Cu2VO4 (I41/amd, no. 141) by r2SCAN meta-GGA -> bulk modulus B 87 GPa
Cu12Ga3Al (Im-3m) by r2SCAN meta-GGA -> bulk modulus B 150 GPa
CrFeCo2 (Ama2) by r2SCAN meta-GGA -> bulk modulus B 148 GPa
Y5CdSi6Te18 (P321, no. 150) by r2SCAN+rVV10 -> bulk modulus B 23 GPa
Sc2SeS2 (Immm, no. 71) by r2SCAN meta-GGA -> bulk modulus B 61 GPa
YBi3O6 (R3, no. 146) by r2SCAN meta-GGA -> bulk modulus B 62 GPa
Ac3Si6N11 (P4bm, no. 100) by r2SCAN meta-GGA -> bulk modulus B 166 GPa
LiCuAl (P3m1, no. 156) by r2SCAN meta-GGA -> bulk modulus B 84 GPa
Mg13Ni4VO18 (P4/nmm) by r2SCAN+U -> bulk modulus B 176 GPa
Rb2La2Ti3O10 (I4/mmm) by r2SCAN+U+rVV10 -> bulk modulus B 113 GPa
SrVN2 (P4/nmm, no. 129) by r2SCAN+rVV10 -> bulk modulus B 134 GPa
rock-salt GeSe (Fm-3m) by DFT (PBEsol) -> bulk modulus B 66 GPa [experiment: GeSe (Pnma): bulk modulus 37.9 GPa]
Rh2SnSb2 (P63/mmc, no. 194) by r2SCAN+rVV10 -> bulk modulus B 131 GPa
PbTiSnO6 (P21/c, no. 14) by r2SCAN+rVV10 -> bulk modulus B 186 GPa
K2Pt8P (Amm2, no. 38) by r2SCAN meta-GGA -> bulk modulus B 146 GPa
NaCu3Ti2Ta2O12 (Pn-3, no. 201) by r2SCAN meta-GGA -> bulk modulus B 226 GPa